HSEsol predicts that YSc2InN4 (Pmm2) (+2.4% biaxial strain in the (001) plane) has a theoretical lowest direct band-gap energy E<sub>dir</sub> of 1.724 eV.

r²SCAN gives TaTiCo6 (P-6m2) (on the lattice of TaVCo6) a mean nearest-neighbour distance of 2.427 Å and an average Ti-site bond length (12 nearest neighbors) of 2.525 Å.

GGA-PBE gives CsCl-type VRu a net spin moment of 0.3 Bohr magnetons per atom.

GW (G0W0@PBE) gives ScInAl<sub>2</sub>O<sub>6</sub> (No. 164) (at 9 GPa) a theoretical band-gap energy of 5.1 eV.

B3LYP gives GeBi<sub>2</sub>Te<sub>4</sub> (No. 166) a theoretical lowest direct band-gap energy E<sub>dir</sub> of 1.347 eV. Experiment gives it a band gap of 0.2 eV (0 K).

GLLB-SC predicts that InGaP2 (P3m1) (-1.6% biaxial strain in the (0001) plane) has a theoretical lowest direct band-gap energy E<sub>dir</sub> of 1.293 eV. In experiments on unstrained Ga0.5In0.5P (alloy, F-43m), the band gap is 1.9 eV (298 K, direct, random alloy (disordered Ga/In)).

optB88-vdW gives costibite (cobalt sulfoantimonide) (-3% biaxial strain in the (100) plane) a volume per atom of 17 Å³ per atom. When unstrained CoSbS (Pmn21) is measured, the volume is 17.15 Å³/atom (diffraction).

GGA-PBE predicts that InAlAsBi (No. 25) has a minimum optical phonon frequency ω<sub>min</sub> at the Γ point (imaginary modes negative) of 46.46 cm^-1.

r²SCAN predicts that Zr4HfSe10 (Immm) has a density of states N(E) averaged over approximately E<sub>F</sub> ± 0.4 eV of 0.476 states/eV per atom.

PET-OMat-S (machine-learned potential) predicts that ordered Sn<sub>0.5</sub>Ge<sub>0.5</sub> (No. 186) (+1.6% uniaxial strain along [11-20], other dimensions held) has a strain energy E<sub>s</sub> of 1.812 meV/atom and a stress along the uniaxial loading direction (positive for tension) of 1.298 GPa.

SevenNet-0 (machine-learned potential) gives CaCdSi<sub>2</sub>O<sub>6</sub> (No. 15) a volume per atom of 13 Å³ per atom.

GGA-PBE predicts that BaSrTi2O6 (Pmm2) (at 9 GPa) has a theoretical lowest direct band-gap energy E<sub>dir</sub> of 2.146 eV. When BaSrTi2O6 (alloy, Pm-3m) is measured, the smallest direct gap is 3.96 eV (film, optical transmittance).

GGA-PBEsol gives Ni<sub>3</sub>Au<sub>3</sub>Sn<sub>2</sub> (No. 6) a volume per atom of 16 Å³ per atom.

PW91 gives B2 NiAl (Pm-3m) (+2% uniaxial strain along [111]) a density of states N(E) averaged over approximately E<sub>F</sub> ± 0.2 eV of 0.424 states/eV per atom, a Fermi-surface average of v<sub>F</sub> of 6.963 10⁵ m/s, a strain energy E<sub>s</sub> of 3.991 meV/atom and a stress along the uniaxial loading direction (positive for tension) of 5.111 GPa.

GGA-PBE predicts that CdSrCrBiSe6 (F-43m) has a volume per atom of 28 Å³ per atom.

RPBE predicts that Ag2TaNbO6 (R3) (remark: without LO-TO splitting) has a highest-frequency Γ mode without LO–TO splitting of 869 cm^-1.

PW91 predicts that Fe3TlSe3 (P63/m) (on the lattice of Fe3TlTe3) has a density of states N(E) averaged over approximately E<sub>F</sub> ± 0.4 eV of 0.596 states/eV per atom, a degree of spin polarisation around E<sub>F</sub> of 36.43 % and a largest atomic spin magnetic moment of 2.037 Bohr magnetons.

GGA-PBEsol gives delta-WN (P-6m2) a formation energy of -0.3 eV atom⁻¹. When it is measured, the formation enthalpy is -24.5 kJ/mol (δ, WC-type, 298 K).

PBE+U gives Zr<sub>3</sub>MnO<sub>8</sub> (No. 42) a net spin moment of 0.0 Bohr magnetons per atom.

PET-OMat-S (machine-learned potential) predicts that MnSnO<sub>4</sub> (No. 65) has a volume per atom of 11 Å³ per atom.

HSE predicts that CaPbHf<sub>2</sub>O<sub>6</sub> (No. 123) (on the lattice of CaPbTi2O6) has a theoretical band-gap energy of 4.4 eV.

GGA-PBE gives PdCo<sub>3</sub>Si<sub>4</sub> (No. 146) a volume per atom of 12 Å³ per atom.

revPBE predicts that a 2D form of germanium(II) sulfide (-1.2% biaxial strain in its plane) has a hole conductivity effective mass (directional harmonic mean) of 0.720 m0, a strain energy E<sub>s</sub> of 1.814 meV/atom and an average in-plane stress (tensile positive) of -0.468 N/m.

GGA-PBEsol gives Ru<sub>3</sub>Pd<sub>2</sub>Ge<sub>2</sub>Si<sub>3</sub> (No. 65) (at 3 GPa) a volume per atom of 13 Å³ per atom.

GGA-PBE predicts that GaAl (P-3m1) (+3.6% biaxial strain in the (0001) plane, other dimensions held) (remark: doubtful) has a strain energy E<sub>s</sub> of 18.71 meV/atom.

GFN1-xTB (tight binding) gives Ga<sub>3</sub>Al<sub>2</sub>As<sub>4</sub>P (No. 160) an elastic stiffness constant C<sub>44</sub> of 27.31 GPa, a Hill-averaged Poisson ratio of 0.286, a Vickers hardness (empirical model) of 4.578 GPa, a longitudinal wave speed c<sub>L</sub> in a polycrystal of 4.830 km/s, a shear sound speed (polycrystalline) of 2.645 km/s and an elastic Debye temperature θ<sub>D</sub> of 309.9 K.

GGA-PBEsol predicts that Sr<sub>2</sub>BiNbO<sub>6</sub> (No. 38) has a bulk modulus of 40 GPa.

HSEsol gives ordered Ga<sub>0.5</sub>Al<sub>0.5</sub>As (No. 156) a theoretical band-gap energy of 1.5 eV.

GGA-PBEsol predicts that VWN<sub>2</sub> (No. 25) has a volume per atom of 9 Å³ per atom.

DFT-LDA predicts that tin(IV) oxide (No. 154) has a volume per atom of 14 Å³ per atom. Experimentally, SnO2 (P42/mnm) has a volume of 11.91 Å³/atom (diffraction).

PBE+D3 predicts that MgCd3Te4 (P3m1) (+2% uniaxial strain along [11-20]) has a strain energy E<sub>s</sub> of 1.651 meV/atom and a stress along the uniaxial loading direction (positive for tension) of 0.606 GPa.

r²SCAN gives Hf<sub>3</sub>Nb<sub>2</sub>N<sub>5</sub> (No. 166) (-1% uniaxial strain along [1-100]) a theoretical band-gap energy of 0.0 eV.